Calculations on a neutral manganese vacancy (site 3 of 4) in In1 Mn7 N2 in P4/mmm (cell size N$_{atoms}$ = 40) with r2SCAN meta-GGA yield a density of states within about 0.4 eV of the Fermi level of 0.537 states/eV per atom, a spin polarisation near the Fermi level of -49.96 %, a net spin moment of the cell of 93.61 μB and a largest spin moment on one atom of 3.779 μB.
Calculations on Bi4 Sb2 Se1 Te8 in P3m1 with OFR2 yield a calculated widest gap near the Fermi level of 0.390 eV and a calculated gap between filled and empty levels of 0.390 eV.
Calculations on neutral antisite molybdenum on the niobium sublattice (site 1 of 2) in Mo1 Nb2 S8 V1 in Pmm2 (24-site supercell, all Δμ = 0 relative to the elemental phases) with rVV10 yield a defect formation energy of 0.57 eV.
Calculations on a neutral Sr vacancy in SrCa2Pt in Pnma (32-atom cell, from the pure elements) with DFT (PBEsol) (remark: doubtful) yield a defect formation energy of 1.66 eV.
Calculations on a (110)-oriented surface of Cr1 Nb1 Ru1 Ta1 in P4mm (film 4.4 angstroms in thickness) with HSE06 hybrid DFT yield a calculated band gap of 0.00 eV.
Calculations on a sheet of Ga4TeS3 in Cm (1 layer) with HSE06+D3 yield a calculated smallest direct gap of 2.313 eV.
Measurements on Al2 Ru1 (Fddd) find a band gap of 0.3 eV (polycrystal, 95% dense, Arrhenius fit of resistivity above 500 K). Calculations on Al2 Ru1 in I4/mmm with HISS yield a calculated widest gap near the Fermi level of 0.754 eV and a calculated gap between filled and empty levels of 0.754 eV.
With r2SCAN-L, we obtain for neutral antisite zinc on the gold sublattice in Au1 C2 Nb4 Zn1 in P$\bar{6}$m2 (32-site supercell, all Δμ = 0 relative to the elemental phases) (remark: doubtful: it includes the strain energy of another functional's geometry) a defect formation energy of 0.08 eV.